Calculated properties

## NbSn2S6 (C2/m)
rev-vdW-DF2 results
calculated band gap: 0.00 eV

## Nb₂Ru₃Sn₂ (R3m)
HSE06 hybrid DFT results
calculated band gap: 0.74 eV

## double perovskite Ba₂YNbO₆, +2.4% biaxial strain in the (001) plane
TPSS results
calculated band gap: 3.05 eV
observed: unstrained Ba2YNbO6 (Fm-3m): band gap = 3.8 eV (powder, diffuse reflectance)

## In2Se3S2 (Cm)
r²SCAN+D3(BJ) results
calculated band gap: 1.06 eV

## Mo₂GaC MAX phase, -2.4% uniaxial strain along [0001]
HSE06 hybrid DFT results
calculated band gap: 0.00 eV
observed: unstrained Mo2GaC (P63/mmc): band gap = 0 eV (a metal, no gap)

## SnSSe (P6₃mc)
HSE06 hybrid DFT results
calculated band gap: 1.47 eV
observed: SnSSe (alloy, P-3m1): band gap = 1.59 eV (nanostructure, diffuse reflectance)

## RhIn3 (P42/mnm)
TASK results
calculated band gap: 0.00 eV

## MgAgAlSe3 (Cm), -1% uniaxial strain along [010]
HSE06 hybrid DFT results
calculated band gap: 1.84 eV

## Ta₂SnSe₄ (Imm2)
SOGGA results
calculated band gap: 0.00 eV

## Ba₄Pt₂AuZn (P-6m2)
MS-B86bl results
calculated band gap: 0.00 eV

## InAlO₃ (R3c), -2% biaxial strain in the (10-10) plane
DFT (PBEsol) results
calculated band gap: 2.46 eV

## Rb2Cu2STe (Amm2)
vdW-DF2 results
calculated band gap: 1.51 eV

## NbIrSi (Pnma)
WC results
calculated band gap: 0.00 eV

## Mg₂ZnBN₃ (P6₃/mmc), -0.75% biaxial strain in the (0001) plane
DFT-LDA results
calculated band gap: 1.08 eV

## TiFe₂Si (Fm-3m)
DFT (PBEsol) results
calculated band gap: 0.34 eV
observed: TiFe2Si (full Heusler L2_1, Fm-3m): band gap = 0.4 eV (film, 300 K, optical absorption)

## ZrIrSb (P-62m)
HSE06 hybrid DFT results
calculated band gap: 0.00 eV
observed: ZrIrSb (F-43m): optical gap = 1.9 eV (diffuse reflectance)

## Ga₄AlAs₂Sb₃ (Imm2)
HSE06 hybrid DFT results
calculated band gap: 0.84 eV

## V₂PdCu (P4/mmm), +4.5% shear strain between [001] and [110]
DFT (PBEsol) results
calculated band gap: 0.00 eV

## CuRhI6 (C2/m)
DFT-LDA results
calculated band gap: 0.00 eV

## Zn₂Sc₃AlO₈ (R-3m)
r2SCAN meta-GGA results
calculated band gap: 3.87 eV

## Pt₃Ni₄ (C2/m)
PBEsol+DMFT results
calculated band gap: 0.00 eV

## InGaSb₂ (P4/mmm)
SCAN results
calculated band gap: 0.00 eV
observed: Ga0.5In0.5Sb (alloy, F-43m): band gap = 0.34 eV

## InGa3Al4N8 (P3m1), +0.75% uniaxial strain along [0001]
HSE06 hybrid DFT results
calculated band gap: 2.54 eV

## B₇N₃P₃As (Imm2)
HSE06 hybrid DFT results
calculated band gap: 1.20 eV